Formula & Space group & System & experimental value & Method & Remark & Result \\
\hline
BaPbAl4O8 & Pm & - & - & LAK & doubtful: it includes the strain energy of another functional's geometry & ΔE$_{f}$ -3.11 eV/atom \\
Zr4Co7Ge6 & Im-3m & - & - & DFT-LDA & - & calculated band gap 0.00 eV \\
Nb-Sn compound Nb$_{5}$Sn & Cmmm, no. 65 & - & - & PET-MAD-S 1.6 (machine-learned potential) & - & ΔE$_{f}$ -0.10 eV/atom \\
BaIrPtO6 & P312 & - & - & GGA-PBEsol & doubtful & ΔE$_{f}$ -1.21 eV/atom \\
Pd-Co-Pt-Ni compound PdCo$_{2}$Pt$_{5}$Ni$_{2}$ & P2/m, no. 10 & - & - & HSE06 hybrid DFT & doubtful & atomic volume 14.2 Å³/atom \\
MnNiZn6 & I4/mmm & at 3 GPa & - & r2SCAN+rVV10 & - & calculated band gap 0.00 eV \\
Zr$_{2}$TaSiGe & Pmc2$_{1}$, no. 26 & - & - & GGA-PBEsol & - & average DOS within approximately ±0.4 eV of the Fermi level 0.482 states/eV per atom \\
potassium niobium sulfide (KNbS$_{3}$) & Amm2, no. 38 & uniaxial strain ∥ [001]: -1.2% & - & PET-OMAD-S (machine-learned potential) & - & atomic volume 22.9 Å³/atom \\
beryllium copper lead selenide (BeCu$_{2}$PbSe$_{4}$) & Ama2, no. 40 & [010]–[001] shear strain: +3% & - & SevenNet-l3i5 (machine-learned potential) & - & energy relative to the unstrained structure 1.045 meV atom⁻¹; shearing stress 0.482 GPa \\
Ti-Co-Al compound Ti$_{5}$Co$_{4}$Al & P4/mmm, no. 123 & biaxially strained by -2% in the (110) plane & - & PET-OMat-S (machine-learned potential) & - & atomic volume 13.6 Å³/atom \\
calcium chromium fluoride (CaCrF$_{6}$) & R$\bar{3}$, no. 148 & - & volume = 14.54 Å³/atom (diffraction) & r2SCAN+rVV10 & - & atomic volume 13.3 Å³/atom \\
GeI3 & R-3 & - & - & HSE06+D3 & - & calculated band gap 2.89 eV \\
CSi5 & R32 & - & - & PET-OMat-S (machine-learned potential) & - & elastic tensor component C$_{44}$ 50.53 GPa; VRH Poisson's ratio 0.245; Vickers hardness H$_{V}$ from an empirical formula 9.628 GPa; longitudinal acoustic velocity (polycrystalline average) 8.558 km/s; v$_{t}$ (polycrystal) 4.975 km/s; Debye temperature Θ$_{D}$ from the average sound velocity 647.1 K \\
Ni3Fe & Pmmn & -2% biaxial strain in the (001) plane & unstrained Ni3Fe (phase not stated): ordered moment = 2.91 μB (for Fe) & HSE06 hybrid DFT & - & average DOS within approximately ±0.2 eV of the Fermi level 0.290 states/eV per atom; spin polarization near E$_{F}$ -27.48 %; max. atomic spin moment m$_{s}$ 3.367 μB \\
Ga$_{2}$Ir$_{2}$ZrHfMg$_{2}$ & P$\bar{4}$m2, no. 115 & - & - & GGA-PBEsol & - & average DOS within approximately ±0.2 eV of the Fermi level 0.408 states/eV per atom \\
LaBiCu2O4 & P-3m1 & on the lattice of LaYCu2O4 & - & SevenNet-l3i5 (machine-learned potential) & - & elastic tensor component C$_{44}$ 1.83 GPa; VRH Poisson's ratio 0.448 \\
chalcopyrite AgInS2 & I-42d & - & - & OFR2 & doubtful: it includes the strain energy of another functional's geometry & ΔE$_{f}$ -0.53 eV/atom \\
Sr3Mg2Ag2Sb4 & P-3m1 & - & - & HSE06 hybrid DFT & - & calculated band gap 0.69 eV \\
Bi$_{2}$Ba$_{5}$OTe & P4/mmm, no. 123 & - & - & M06-SX & - & calculated direct band gap 0.913 eV \\
lithium niobium oxide (Li$_{2}$NbO$_{3}$) & Immm, no. 71 & - & - & r2SCAN meta-GGA & - & ρ 4.695 g/cm3; average nearest-neighbor distance 2.017 angstrom; a 2.886 angstrom; cell length b 4.009 angstrom; c-axis lattice parameter 9.463 angstrom; average nearest-neighbor distance at the 6-coordinate Nb site 2.065 angstrom \\
BiTaS4 & C2/m & - & - & rev-vdW-DF2 & - & ΔE$_{f}$ -0.75 eV/atom \\
ordered Hf$_{0.5}$Zr$_{0.5}$O$_{2}$ & Cmmm, no. 65 & - & - & r2SCAN meta-GGA & - & ρ 7.307 g/cm3; average nearest-neighbor distance 2.085 angstrom; a 6.842 angstrom; cell length b 6.858 angstrom; c-axis lattice parameter 3.233 angstrom; smallest separation between any zirconium atom and another atom 2.102 angstrom \\
molybdenum niobium sulfide (MoNbS$_{4}$) & Pmma, no. 51 & - & - & HSE06+D3(BJ) & doubtful: it includes the strain energy of another functional's geometry & ΔE$_{f}$ -1.14 eV/atom \\
AlCu$_{2}$BS$_{4}$ & P1, no. 1 & - & - & HSE06 hybrid DFT & - & calculated band gap 1.87 eV \\
C$_{16}$H$_{4}$Br$_{4}$N$_{4}$ & P$\bar{1}$, no. 2 & - & - & r2SCAN+D3(BJ) & - & atomic volume 13.5 Å³/atom \\
C$_{4}$H$_{5}$N$_{3}$O$_{5}$ & P$\bar{1}$, no. 2 & - & a = 6.302, b = 6.923, c = 8.233 Å (single crystal, 170 K, single-crystal X-ray diffraction, on the paper's own axes) & rVV10 & doubtful & c-axis lattice parameter 8.128 angstrom \\
CdLi$_{2}$SiSe$_{2}$Te$_{2}$ & Fmm2, no. 42 & - & - & WC & doubtful: it includes the strain energy of another functional's geometry & ΔE$_{f}$ -0.62 eV/atom \\
Hg3SSe2 & P3m1 & - & - & GGA-PBEsol & - & ΔE$_{f}$ -0.19 eV/atom \\
Pu-Al compound PuAl$_{2}$ & P6/mmm, no. 191 & - & - & GGA-PBEsol & not the ground state & atomic volume 19.0 Å³/atom \\
magnesium bismuth oxide (MgBi$_{2}$O$_{6}$) & P4$_{2}$/mnm, no. 136 & uniaxial strain ∥ [110]: +3% & - & GGA-PBEsol & - & energy relative to the unstrained structure 7.642 meV atom⁻¹; applied uniaxial stress (σ > 0 for tension) 6.599 GPa \\
In-Y-Ga compound InYGa & P$\bar{6}$2m, no. 189 & - & - & GGA-PBEsol & - & average DOS within approximately ±0.2 eV of the Fermi level 0.658 states/eV per atom \\
V-Rh-Ni compound V$_{2}$RhNi$_{8}$ & C2/m, no. 12 & - & - & GGA-PBEsol & without LO-TO splitting & top zone-centre optical mode 283 cm⁻¹ \\